compound & symmetry & system & method & remark & calculated bandgap [eV] & expt. \\
\hline
Ce$_{3}$Si & Pm$\bar{3}$m, #221 & - & r²SCAN & - & 0.00 & - \\
BaCuScSe$_{3}$ & Cmcm, #63 & - & HSE & - & 1.48 & - \\
NaTaWH$_{6}$ & F$\bar{4}$3m, #216 & - & HSE & - & 1.60 & - \\
Ba$_{3}$LaAs$_{3}$ & R3c, #161 & - & DD-r²SCANH with spin-orbit coupling & - & 1.50 & - \\
KTa(PO$_{4}$)$_{2}$ & C2/m, #12 & - & HSE & - & 5.02 & - \\
SrMg2FeH8 & P-3m1 & no spin & r²SCAN & - & 2.25 & - \\
La$_{3}$AlO & Pm$\bar{3}$m, #221 & - & GGA-PBEsol & - & 0.00 & - \\
TlAlSi$_{2}$Te$_{5}$ & P1, #1 & - & r²SCAN+rVV10 & - & 0.92 & - \\
Na3Au5Ga7 & C2 & no spin & r²SCAN & - & 0.00 & - \\
antimony selenide iodide & Pnma, #62 & - & DD-RSH-CAM with spin-orbit coupling & - & 1.93 & band gap = 1.66 eV \\
cubic barium calcium tungsten oxide & - & - & PBE0 & - & 5.07 & Ba2CaWO6 (I4/m): band gap = 3.6 eV (powder, diffuse reflectance) \\
BaPtTeO$_{6}$ & P312, #149 & - & GGA-PBE & - & 2.04 & - \\
K5NaS3 & P3m1 & - & HSEsol & - & 3.22 & - \\
Lu$_{3}$CN & P3m1, #156 & - & HSE & - & 0.00 & - \\
HoNiAl$_{2}$ & Cmcm, #63 & - & r²SCAN & 4f levels left out & 0.00 & - \\
PtSnTe & Pca2$_{1}$, #29 & - & HSE & - & 0.18 & - \\
CaMg$_{3}$Te$_{4}$ & I$\bar{4}$2m, #121 & - & HSEsol & - & 3.27 & - \\
orthorhombic perovskite scandium orthoaluminate & - & - & DD-r²SCANH & - & 7.66 & - \\
Rb$_{2}$Pd$_{3}$Se$_{4}$ & Fmmm, #69 & - & HSEsol & - & 1.63 & - \\
Cs$_{2}$MnCrS$_{4}$ & C2, #5 & - & r²SCAN & - & 0.84 & - \\
Tl$_{2}$AgI$_{3}$ & R$\bar{3}$, #148 & - & HSE & - & 3.08 & - \\
PbMg(TeO$_{3}$)$_{2}$ & R$\bar{3}$, #148 & - & HSE & - & 2.82 & - \\
Y2MgSiO6 & P21/c & - & r²SCAN & - & 6.26 & - \\
Mn$_{4}$NiSn$_{4}$ & P6$_{3}$/mmc, #194 & - & r²SCAN & - & 0.00 & - \\
Rb$_{6}$(O$_{2}$)Br$_{4}$ & C2/c, #15 & - & DD-r²SCANH with spin-orbit coupling & - & 5.21 & - \\
CuTa$_{3}$Se$_{6}$ & P$\bar{6}$2m, #189 & - & r²SCAN & - & 0.00 & - \\
Ni2MoO6 & P-31m & - & r²SCAN+U & - & 0.00 & - \\
CaAu$_{2}$ & I4/mmm, #139 & treated as non-magnetic & r²SCAN & - & 0.00 & - \\
SiBO$_{3}$F & R3, #146 & - & HSE & - & 8.25 & - \\
CaBiO$_{2}$Cl & I4mm, #107 & - & r²SCAN & - & 2.73 & - \\
BaP$_{4}$ & P4$_{2}$/nmc, #137 & - & HSE & - & 1.96 & - \\
BaHgTe$_{2}$ & Pmc2$_{1}$, #26 & - & HSE & - & 1.33 & - \\